Q: What does PBE+D3(BJ) give for WCrS2Se2 [P3m1] (-3% biaxial strain in the (0001) plane, other dimensions held)?
A: The average nearest-neighbour interatomic distance is 2.372 Å, the shortest Cr–neighbor distance in the first coordination shell is 2.278 Å and the largest Cr–ligand distance in the first coordination shell is 2.400 Å.

Task: estimate the PBEsol result for Rh5B4 [P6_3/mmc].
Answer: cell parameter a 3.314 Å, length of lattice vector c 20.09 Å, ρ_calc 9.696 g/cm3, average nearest-neighbour interatomic distance 2.119 Å, shortest Rh–neighbor distance in the first coordination shell 2.068 Å and largest Rh–ligand distance in the first coordination shell 2.274 Å
In experiments on it, a = 3.306, c = 20.394 Å (hexagonal) and the density is 9.6 g/cm³ (hexagonal, theoretical density).

Task: estimate the GW (G0W0 from PBE) result for zinc blende boron monophosphide [F-43m].
Answer: computed minimum direct energy gap 4.329 eV
In experiments on BP (F-43m), the smallest direct gap is 4.25 eV (film, photo- and electroreflectance).

Q: What does LDA give for Al3InN4 [Pm-3m] (pressure: 3 GPa)?
A: The total (electronic + ionic) dielectric constant is 37.2.

Task: estimate the r2SCAN result for Ga3AlO6 [R3] (+1.6% equibiaxial strain in (0001), other strain components zero) (remark: doubtful).
Answer: strain-induced change in total energy 9.321 meV per atom

Q: What does r²SCAN+rVV10 give for GeSiC2 [P-6m2] (-0.75% biaxial strain in the (0001) plane)?
A: The mean atomic volume is 15.0 Å³ per atom.

Q: What does PBE give for magnesium silicon arsenide [R-3m] (+3% equibiaxial strain in (0001), other strain components zero)?
A: The DOS near EF (about ±0.2 eV) is 0.510 states/eV per atom, the mean magnitude of the group velocity on the Fermi surface is 5.643 10⁵ m/s, the strain-induced change in total energy is 18.37 meV per atom and the avg. in-plane stress (+ = tension) is 4.584 GPa.

Task: estimate the PBE result for elpasolite K2LiScF6 [Fm-3m] (pressure: 6 GPa).
Answer: Hill-averaged shear modulus GH 34.38 GPa, Hill-averaged Young's modulus 89.19 GPa, elastic modulus C11 113.2 GPa, elastic modulus C12 53.28 GPa and elastic modulus C44 37.70 GPa

Q: What does LDA give for Ti2RuIrO8 [Cmm2] (-2% uniaxial strain parallel to [010])?
A: The total magnetic moment per atom is 0.00 μB per atom.

Q: What does PBE give for HfVRe [Imma]?
A: The DOS near EF (about ±0.2 eV) is 0.504 states/eV per atom.

Task: estimate the PBE result for KNaTa2O6 [P4/mmm] (-1.2% equibiaxial strain in (110)).
Answer: cell parameter a 3.997 Å, length of lattice vector c 7.910 Å, ρ_calc 6.832 g/cm3, average nearest-neighbour interatomic distance 2.145 Å, shortest O–neighbor distance in the first coordination shell 1.959 Å and largest O–ligand distance in the first coordination shell 1.999 Å

Task: estimate the r2SCAN result for MoTiB2 [I4_1md].
Answer: computed VBM–CBM gap 0.00 eV

Task: estimate the PBE+D3(BJ) result for SbTaSe4 [P-6m2] (-1% equibiaxial strain in (0001)).
Answer: DOS near EF (about ±0.2 eV) 0.620 states/eV per atom, strain-induced change in total energy 2.316 meV per atom and avg. in-plane stress (+ = tension) -1.619 GPa

Q: What does r2SCAN give for rock salt indium monoantimonide [Fm-3m] (+1% equibiaxial strain in (001)) (remark: without LO-TO splitting)?
A: The highest phonon wavenumber at q = 0 (without LO–TO splitting) is 109 cm^-1.
Experiment gives unstrained InSb (zinc blende, F-43m) a highest zone-centre phonon of 180 cm⁻¹ (Raman spectroscopy).

Q: What does PBE give for Ga2Al2Sb3As [R3m] (+1% biaxial strain in the (11-20) plane)?
A: The out-of-plane strain ε⊥ for the (11-20) orientation is -0.545 %.

Q: What does PET-MAD-S 1.6 (machine-learned potential) give for Cd2SSe [P3m1] (P3m1 ordering, 38% unlike pairs)?
A: The E_form is -0.79 eV per atom.

Task: estimate the r²SCAN+rVV10 result for 1T-titanium(IV) telluride [P-3m1] (remark: without LO-TO splitting).
Answer: highest phonon wavenumber at q = 0 (without LO–TO splitting) 272 cm^-1

Task: estimate the r2SCAN result for LiYCo2F8 [I422].
Answer: maximum local spin moment 2.770 Bohr magnetons

Q: What does PBE+D3(BJ) give for W2MoReS8 [P3m1] (-2.4% equibiaxial strain in (0001))?
A: The mean atomic volume is 16.6 Å³ per atom.

Q: What does LDA give for lanthanum aluminium oxide [I4/mcm] (pressure: 9 GPa)?
A: The ΔH relative to Pm-3m is -1.43 meV per atom.

Task: estimate the PBEsol result for PrVO3 [Pm-3m].
Answer: cell parameter a 3.802 Å, ρ_calc 7.247 g/cm3 and average nearest-neighbour interatomic distance 2.058 Å
As measured, it has a = 3.89 Å (diffraction). As measured, PrVO3 (perovskite, Pnma) has a density of 6.759 g/cm³ (from unit-cell volume).

Q: What does PBEsol give for rubidium tellurite [C2/m] (-1% equibiaxial strain in (010))?
A: The strain-induced change in total energy is 0.710 meV per atom and the avg. in-plane stress (+ = tension) is -0.379 GPa.

Task: estimate the PBE+D3(BJ) result for Ga4Se3S [R3m] (+1.6% biaxial strain in the (0001) plane).
Answer: cell parameter a 3.788 Å, length of lattice vector c 46.62 Å, ρ_calc 4.711 g/cm3, average nearest-neighbour interatomic distance 2.448 Å, shortest Se–neighbor distance in the first coordination shell 2.480 Å and largest Se–ligand distance in the first coordination shell 2.481 Å

Task: estimate the r2SCAN result for half-Heusler MgPtSb.
Answer: computed VBM–CBM gap 0.00 eV